Computed values

V2Co9Ni3As7 [P-6] by DFT (PBE) -> atomic volume 12.7 Å3/atom
Ti₂Ni [Fd3̄m, #227], -1.2% axial strain in the [001] direction by PET-MAD-S 1.6 (machine-learned potential) -> atomic volume 14.8 Å3/atom; vs experimental value: unstrained Ti2Ni (Fd-3m): volume = 15.11 Å³/atom (diffraction)
LaFeO3 [Pm-3m], at 3 GPa by MACE-MPA-0 (machine-learned potential) -> atomic volume 12.1 Å3/atom; vs experimental value: LaFeO3 (Pnma) at ambient pressure: volume = 12.10 Å³/atom (50 K, diffraction)
ZnSnN₂ [R3m, #160], (0001) in-plane biaxial strain of -2% by PET-OMAD-S (machine-learned potential) -> strain-induced change in total energy 10.78 meV per atom, average in-plane stress (tensile positive) -6.533 GPa
In₂SbCl [Pmn2₁, #31], +1% axial strain in the [010] direction by PET-OMat-S (machine-learned potential) -> atomic volume 31.4 Å3/atom
Sc₄GaN₅ [I4/mmm, #139], with the lattice vectors of Sc₄InN₅ by DFT (PBE) -> wavenumber of the lowest-lying optical phonon at the Brillouin zone centre (negative if imaginary) -122.4 1/cm
Hf₂CoNi₂Si₄ [Imm2, #44] by DFT (r2SCAN) -> DOS near E_F (about ±0.2 eV) 0.621 states/eV per atom
LuGa₃O₆ [Cm, #8] by DFT (PBEsol) (remark: doubtful: it relaxed to a cell whose proportions differ from the given one's by over 8%) -> calculated min. direct gap 2.261 eV
CsRbI₈ [Pc, #7], (001) in-plane biaxial strain of +1% by DFT (PBE) -> strain-induced change in total energy 0.230 meV per atom, average in-plane stress (tensile positive) 0.081 GPa
Ga8TeSe7 [P3m1] by HSE06@PBE -> calculated min. direct gap 1.218 eV
Bi₂InSbS₆, free-standing 2D crystal by DFT (r2SCAN) -> formation energy from the elements -0.44 eV per atom
alpha-cristobalite SiO₂ [P4₁2₁2, #92], -1.5% axial strain in the [001] direction by non-SCC DFTB (tight binding) (remark: without LO-TO splitting) -> highest phonon wavenumber at q = 0 (without LO–TO splitting) 1173 1/cm; vs experimental value: unstrained SiO2 (P41212): highest zone-centre phonon = 1196 cm⁻¹ (powder, infrared spectroscopy)
MgZnGeSe4 [C2/m], on the lattice of MgZnSnSe4 by DFT (PBE) -> calculated E_gap 0.00 eV
InGaO3 [C2/m], at 4 GPa by DFT (r2SCAN) -> calculated E_gap 2.28 eV; vs experimental value: InGaO3 (β-Ga2O3 type, C2/m) at ambient pressure: band gap = 3.3 eV (approximate)
Te [C2/m, #12] by PBE+D3 (remark: doubtful: it relaxed to a cell whose proportions differ from the given one's by over 8%) -> atomic volume 32.5 Å3/atom; vs experimental value: Te (P3121): volume = 34.00 Å³/atom (diffraction)
SrPbZr₂O₆ [I4̄2m, #121] by WC (remark: doubtful) -> average electron effective mass 0.50 m_e
Al4N3As [Pmm2] by DFT (PBEsol) (remark: doubtful: the k-mesh, or the interpolation on it, may be too coarse) -> DOS near E_F (about ±0.2 eV) 0.104 states/eV per atom
L10 FePt [P4/mmm], +0.5% biaxial strain in the (001) plane by DFT (PBEsol) -> atomic volume 13.5 Å3/atom; vs experimental value: unstrained FePt (P4/mmm): volume = 13.70 Å³/atom (diffraction)
Au₂In₂SnSb [Pmm2, #25] by DFT (r2SCAN) -> atomic volume 24.8 Å3/atom
ZnAl₂Se₄, free-standing 2D crystal by DFT (PBEsol) -> average nearest-neighbor distance 2.395 Å, thickness d from the bottommost to the topmost atom 9.496 Å, a 3.832 Å, mean distance between the Se site and its first-shell neighbors 2.429 Å
Re₃B [Cmcm, #63], at 10 GPa by DFT (r2SCAN) -> maximum first-shell Re–neighbour separation r_max 2.227 Å, relative volume change -2.363 %
MoReS4 [P-6m2] by rev-vdW-DF2 -> DOS near E_F (about ±0.2 eV) 0.591 states/eV per atom, degree of spin polarisation around E_F 8.84 %, largest on-site spin moment 0.237 Bohr magnetons
P₂TaNbO₈ [Pm, #6] by DFT (PBEsol) -> average electron effective mass 1.76 m_e
VHfTaC3 [P-3m1] by rSCAN -> DOS near E_F (about ±0.4 eV) 0.324 states/eV per atom